DFT results

In experiments on BeCl2 (phase not stated), the formation enthalpy is -118.5 kcal/mol (298 K). With DFT-PBE, we obtain for orthorhombic beryllium dichloride (BeCl₂) (space group Fdd2) (no spin) a formation energy of -1.46 eV atom⁻¹.
Calculations on Cu3Au-type VIr₃ with DFT (r2SCAN) yield a rigidity modulus of 234 GPa and a tensile modulus of 574 GPa.
With r²SCAN+rVV10, we obtain for orthorhombic ClO₂F₃ (space group Imm2) a crystallographic density Dx of 2.23 g/cm³, an energy relative to competing phases of 244 meV per atom and an energy of cohesion of 1.88 eV atom⁻¹.
Calculations on rhombohedral lanthanum iridium silicide (La₂Ir₃Si) (space group R3̄m) with DFT-PBE yield a rigidity modulus of 35.9 GPa and a tensile modulus of 100 GPa.
Calculations on Co8Ni12Al3B6 (space group Fm-3m) with DFT-PBEsol yield a crystallographic density Dx of 7.95 g/cm³ and a DOS at the Fermi level of 0.68 per eV per atom.
Calculations on tetragonal Ce₂CoIn₈ intermetallic (space group P4/mmm) with DFT (r2SCAN) yield a net magnetization of 0.00 μ_B/atom.
In the lab, CsCuCl3 (P6122) shows a volume of 26.94 Å³/atom (diffraction). Calculations on orthorhombic caesium copper trichloride (CsCuCl₃) (space group Pbcn) with DFT-PBE yield a volume of 30.7 Å³/atom.
With r²SCAN+U, we obtain for rhombohedral lithium zinc manganese fluoride (Li₂ZnMnF₆) (space group R3̄) a crystallographic density Dx of 3.70 g/cm³ and an energy relative to competing phases of 22 meV per atom.